Calculated properties

Within MACE-MPA-0 (machine-learned potential), CoPtHf4 (space group P4/mmm) is found to have a volume of 18.7 Å³ per atom.
Within DFT-HSE06, SnInAlSrO6 (space group R3) is found to have a volume of 12.2 Å³ per atom.
Lu2Ti2O7 (space group C2/m) (-3% uniaxial strain along [001]) was studied in DFT-HSE06, where its volume equals 14.1 Å³ per atom.
Within DFT (LDA), PtIr4 (space group I4/m) is found to have a volume of 14.0 Å³ per atom.
chalcopyrite SnZnN2 (at 7.5 GPa) was studied in MS-B86bl, where its volume equals 13.1 Å³ per atom.
ScSr2SbO6 (space group I4/m) was studied in r2SCAN+rVV10, where its volume equals 12.9 Å³ per atom.
Within DFT-r2SCAN, CsNO3 (space group Pmmn) (+1% isotropic strain within the (100) plane) is found to have a volume of 17.8 Å³ per atom. In the lab, unstrained CsNO3 (P31) shows a volume of 17.70 Å³/atom (diffraction).
InGaAl2P4 (space group Cm) (-4.5% biaxial strain in the (001) plane) was studied in DFT-r2SCAN, where its volume equals 20.5 Å³ per atom.
Within MS1, RbF2 (space group I4/mmm) is found to have a volume of 19.9 Å³ per atom.
Al6InSb3As4 (space group C2/m) was studied in DFT-PBEsol, where its volume equals 20.8 Å³ per atom.
Within PET-OMat-S (machine-learned potential), TaWC (space group Cm) is found to have a volume of 13.3 Å³ per atom.
Ag2AsS3 (space group Imm2) was studied in DFT-HSE06 (remark: doubtful: it relaxed to a cell whose proportions differ from the given one's by over 8%), where its volume equals 23.1 Å³ per atom.
W2ZrHfGe2 (space group I4mm) was studied in PET-OMAD-S (machine-learned potential), where its volume equals 17.3 Å³ per atom.
TiSnTe4 (space group P2/m) (at 1.5 GPa) was studied in optB88-vdW, where its volume equals 30.4 Å³ per atom.
Within PET-OMAD-S (machine-learned potential), Zn3Cd2S4Se (space group R3m) is found to have a volume of 22.0 Å³ per atom.
Th2NiMgN4 (space group Pmm2) was studied in PET-MAD-S 1.6 (machine-learned potential), where its volume equals 14.8 Å³ per atom.
Within DFT (LDA), Rh2Cd (space group Fd-3m) is found to have a volume of 15.6 Å³ per atom.
Cd2SeTe (space group P3m1) was studied in DFT (LDA), where its volume equals 29.8 Å³ per atom.
Within mBEEF, Cu2Pt3 (space group R-3m) is found to have a volume of 13.5 Å³ per atom.
Within DFT-PBEsol, Zn4HgTe5 (space group R3m) (at 2 GPa) is found to have a volume of 28.1 Å³ per atom.
K6O2S (space group P-31m) (at 1.5 GPa) was studied in PET-OMat-S (machine-learned potential), where its volume equals 29.2 Å³ per atom.
CaKCsH4 (space group I4mm) was studied in DFT-PBEsol, where its volume equals 20.8 Å³ per atom.
Within DFT (LDA), Ga2InN2Sb (space group Cm) is found to have a volume of 16.8 Å³ per atom.
trigonal BaSi2 (space group P-3m1) (+1.5% biaxial strain in the (0001) plane) was studied in rMS-RPBEl, where its volume equals 26.3 Å³ per atom. In experiments on unstrained BaSi2 (P-3m1), the volume is 25.20 Å³/atom (diffraction).